Calculated properties

Ta5Ge3 (I4/mcm) was studied in PET-OMat-S (machine-learned potential), where its mean atomic volume equals 17 Å³ per atom.

Within PBE, ZrSi5C6 (P3m1) is found to have a mean atomic volume of 11 Å³ per atom.

Within LDA, ordered Ge1.5Si1.5P4 (Pm) is found to have a mean atomic volume of 21 Å³ per atom.

Within MACE-MPA-0 (machine-learned potential), NiAs2 (Fm-3m) (+1% uniaxial strain along [110]) is found to have a mean atomic volume of 17 Å³ per atom. When unstrained NiAs2 (Pnnm) is measured, the volume is 16.29 Å³/atom (diffraction).